[r2SCAN+SOC] GaY8Te4S3 in R-3m, P incorporated on the Te sublattice (site 1 of 2), 1 in every 8 substituted (remark: doubtful: it includes the strain energy of another functional's geometry): energy of substitution = -0.4 eV
[BEEF-vdW] Ba2PdAu3Ga4 in P-4m2, neutral Ga vacancy (site 1 of 3), 30-atom cell: density of electronic states g(E) within roughly 0.4 eV on either side of the Fermi level = 0.562 states/eV per atom
[PBEsol] Co2BaGe2 in I4/mmm: a = 3.962 angstrom, c = 11.98 angstrom, mass density = 7.074 g/cm³, mean nearest-neighbour distance = 2.509 angstrom, minimum distance between any two atoms = 2.300 angstrom; vs experiment: a = 4.09, c = 11.78 Å
[SevenNet-0 (machine-learned potential)] ZnMgSiO4 in Imma: K0 = 157 GPa
[PBEsol] Ru2SrSiP in I4mm, neutral P-on-Ru antisite defect, cell size N_atoms = 25: density of electronic states g(E) within roughly 0.4 eV on either side of the Fermi level = 0.444 states/eV per atom
[r2SCAN+D3(BJ)-ATM] Pt2TiS5Se in P3m1, In incorporated on the Pt sublattice (site 2 of 2), x_In = 25%: calculated highest occupied to lowest unoccupied eigenvalue gap = 0.000 eV
[PBEsol] MoCrAs2(110) surface in Pmc2_1, film 11.6 angstroms in thickness: work function Φ = 4.9 eV
[PBEsol] CrNb5 in Cmmm, neutral Cr-on-Nb antisite defect (site 3 of 3), cell size N_atoms = 24: density of electronic states g(E) within roughly 0.4 eV on either side of the Fermi level = 1.239 states/eV per atom